First-principles data

Crystal; Space group; System; Theory; Remark; Result; expt.
Ga2TeSe; R3m; -2.25% biaxial strain in the (0001) plane; DFT (LDA); without LO-TO splitting; ω_max(Γ) 308 cm-1; -
rock-salt barium telluride; Fm-3m; uniaxial strain ∥ [111]: -4.5%; PBE+D3(BJ); -; mean atomic volume 42 Å³/atom; unstrained BaTe (Fm-3m): volume 42.62 Å³/atom (diffraction)
Cd2MgO4Zn; Pm; -; MACE-MPA-0 (machine-learned potential); without LO-TO splitting; ω_max(Γ) 500 cm-1; -
B2 NiAl; Pm-3m; on the lattice of RuAl; RPBE; -; "N(E) within ~0.2 eV of EF 0.481 states/eV per atom; maximum local spin moment 0.000 μ_B"; -
Al2B5P8Sc; Cm; -; DFT (r2SCAN); -; "theoretical density 2.782 g cm⁻³; mean nearest-neighbor separation 2.076 Å; unit cell dimension a 11.85 Å; lattice parameter b 6.975 Å; c-axis lattice parameter 6.239 Å; β (conventional cell) 111.9 °"; -
B1 sodium bromide; -; -; PBE+D3(BJ); without LO-TO splitting; ω_max(Γ) 146 cm-1; NaBr (Fm-3m): highest zone-centre phonon 135 cm⁻¹ (film, far-infrared transmission)
ordered AlP0.5Sb0.5; R3m; Pm ordering, 50% unlike pairs; SevenNet-0+D3(BJ) (machine-learned potential); -; energy difference ΔE with respect to the R3m ordered configuration 0.000 meV atom⁻¹; -
wurtzite indium arsenide; P63mc; biaxial ε∥ = -1.5%, (0001) plane; DFT (PBE); without LO-TO splitting; ω_max(Γ) 207 cm-1; InAs (P63mc): highest zone-centre phonon 217.2 cm⁻¹ (nanostructure, 78 K, Raman scattering)
ordered In0.4Ga0.6N; R3m; -; DFT (PBEsol); -; Debye temperature from elastic constants 475.5 K; -
2H-WSe2; P63/mmc; -; GW (G0W0 from PBE); -; calculated minimum direct energy gap 1.972 eV; smallest direct gap 1.62 eV (spectroscopic ellipsometry)
O6Sb2ScTi; Pmm2; -; PET-OMat-S (machine-learned potential); without LO-TO splitting; ω_max(Γ) 744 cm-1; -
MgO; F-43m; on the lattice of ZnO; DFT (PBE); "doubtful; without LO-TO splitting"; ω_max(Γ) 471 cm-1; unstrained MgO (rocksalt, Fm-3m): highest zone-centre phonon 401 cm⁻¹ (powder, IR absorption)
delafossite CoO2Pt; -; -; DFT (PBEsol); -; mean atomic volume 10 Å³/atom; -
Al2W; Cmmm; -; AM05; -; mean atomic volume 15 Å³/atom; -
AlBN3Sc; P3m1; -; PBE0; -; calculated energy band gap 2.2 eV; -
CuCrO4; -; sheet; WC; doubtful; maximum local spin moment 0.242 μ_B; -